Task: estimate the MACE-MPA-0 (machine-learned potential) result for a V_S× center in Pb4SSe3 (P4/mmm, No. 123) (32-atom simulation cell, with respect to the elemental phases).
Answer: defect formation energy 2.0 eV

Task: estimate the PBEsol result for hexagonal cadmium sulfide.
Answer: atomic volume 25 Å³/atom
In the lab, CdS (P63mc) shows a volume of 25.12 Å³/atom (diffraction).

Q: What does PET-MAD-S 1.6 (machine-learned potential) give for the (0001) surface plane of 2H-silver (11.8 Å thick film)?
A: The surface energy σ is 0.9 J/m².
In experiments on Ag (Fm-3m), the mean surface energy is 1.14 J/m².

Q: What does revPBE give for a neutral F vacancy (next to 2 Mn and 1 Zn) in MnZnF4 (Cmmm) (24-atom cell)?
A: The M_tot per cell is 19 μ_B and the largest local spin magnetic moment μ_spin is 4.644 μ_B.

Q: What does r²SCAN give for a (001) film of VNi2 (about 8 Å thick, with Ag for the outermost Ni)?
A: The DOS within ~0.2 eV of EF is 0.804 states/eV per atom.

Q: What does PBE give for a Ta_Mo× center in TaWMoP3 (P3m1, No. 156) (supercell size: 24 atoms)?
A: The DOS within ~0.4 eV of EF is 0.379 states/eV per atom.

Q: What does PBEsol give for the (11-20) surface plane of platinum diantimonide (PtSb2) (P-3m1, No. 164) (3.9 Å thick film)?
A: The surface energy σ is 0.7 J/m².

Q: What does WC give for the (11-20) surface plane of CuPt-ordered Ga2PAs (4.0 Å thick film)?
A: The E_vac − E_CBM is 3.7 eV.

Q: What does PBE+D3(BJ) give for a Se_W× center (next to 2 S and 4 Se) in NbW3S4Se4 (Pm, No. 6) (24-atom simulation cell, with respect to the elemental phases)?
A: The defect formation energy is 5.0 eV.

Q: What does PBE give for the (100) surface plane of Na4ZrCO6 (C2, No. 5) (9.3 Å thick film)?
A: The E_vac − E_CBM is 1.5 eV.

Q: What does PBE+D3(BJ) give for a 2D sheet of TiVP2S6 (C2, No. 5) (1 layer thick) (remark: doubtful)?
A: The cleavage energy is 0.4 J/m².

Q: What does PBEsol give for the (001) surface of Li2TiF6 (P42/mnm) (13.4 Å film)?
A: The surface energy σ is 0.2 J/m².